{"compound": "In2GaAl2Sb5", "space_group": "#119", "method": "r²SCAN", "remark": "without LO-TO splitting", "highest phonon wavenumber at q = 0 (without LO–TO splitting) [cm⁻¹]": 326}
{"compound": "Zr2N", "space_group": "#166", "method": "r²SCAN", "remark": "without LO-TO splitting", "highest phonon wavenumber at q = 0 (without LO–TO splitting) [cm⁻¹]": 524}
{"compound": "Nb6AlBi", "space_group": "#200", "system": "constrained to the Nb6InBi lattice", "method": "r²SCAN", "remark": "without LO-TO splitting", "highest phonon wavenumber at q = 0 (without LO–TO splitting) [cm⁻¹]": 252}
{"compound": "β-TeO3", "system": "pressure: 4 GPa", "method": "GGA-PBEsol", "remark": "without LO-TO splitting", "highest phonon wavenumber at q = 0 (without LO–TO splitting) [cm⁻¹]": 814}
{"compound": "In4BNP4", "space_group": "R3m", "system": "on the lattice of Ga4BNP4", "method": "r²SCAN", "remark": "without LO-TO splitting", "highest phonon wavenumber at q = 0 (without LO–TO splitting) [cm⁻¹]": 851}
{"compound": "Ta2PtPd", "space_group": "#65", "system": "biaxially strained by +0.5% in the (001) plane", "method": "HSE", "remark": "without LO-TO splitting", "highest phonon wavenumber at q = 0 (without LO–TO splitting) [cm⁻¹]": 204}
{"compound": "SiS2", "space_group": "#72", "method": "GGA-PBEsol", "remark": "without LO-TO splitting", "highest phonon wavenumber at q = 0 (without LO–TO splitting) [cm⁻¹]": 604, "experiment": "SiS2 (bulk chain structure of edge-sharing tetrahedra, Ibam): highest zone-centre phonon 630 cm⁻¹ (Raman)"}
{"compound": "α-PbO", "space_group": "#129", "system": "[001] axis strained uniaxially by +1.5%", "method": "rev-vdW-DF2", "remark": "without LO-TO splitting", "highest phonon wavenumber at q = 0 (without LO–TO splitting) [cm⁻¹]": 398}
{"compound": "ZnSi", "space_group": "#166", "system": "constrained to the ZnAl lattice", "method": "MACE-MPA-0 (machine-learned potential)", "remark": "without LO-TO splitting", "highest phonon wavenumber at q = 0 (without LO–TO splitting) [cm⁻¹]": 275}
{"compound": "InGaAl2N3P", "space_group": "Pm", "method": "PET-MAD-S 1.6 (machine-learned potential)", "remark": "without LO-TO splitting", "highest phonon wavenumber at q = 0 (without LO–TO splitting) [cm⁻¹]": 620}
{"compound": "V2Pd", "space_group": "#69", "method": "GGA-PBEsol", "remark": "without LO-TO splitting", "highest phonon wavenumber at q = 0 (without LO–TO splitting) [cm⁻¹]": 309}
{"compound": "GdTeSe2O", "space_group": "#129", "system": "+2.4% shear, axes [100] and [001]", "method": "GGA-PBEsol", "remark": "without LO-TO splitting", "highest phonon wavenumber at q = 0 (without LO–TO splitting) [cm⁻¹]": 442}
{"compound": "Ti3Li", "space_group": "P4/mmm", "method": "GGA-PBEsol", "remark": "without LO-TO splitting", "highest phonon wavenumber at q = 0 (without LO–TO splitting) [cm⁻¹]": 333}
{"compound": "W2Nb", "space_group": "Cmcm", "system": "+2.4% biaxial strain in the (100) plane", "method": "r²SCAN", "remark": "without LO-TO splitting", "highest phonon wavenumber at q = 0 (without LO–TO splitting) [cm⁻¹]": 241}
{"compound": "ZrAgIn2", "space_group": "#123", "method": "GGA-PBEsol", "remark": "without LO-TO splitting", "highest phonon wavenumber at q = 0 (without LO–TO splitting) [cm⁻¹]": 199}
{"compound": "MgCdMn4Te6", "space_group": "#156", "method": "r²SCAN", "remark": "not the ground state; without LO-TO splitting", "highest phonon wavenumber at q = 0 (without LO–TO splitting) [cm⁻¹]": 270}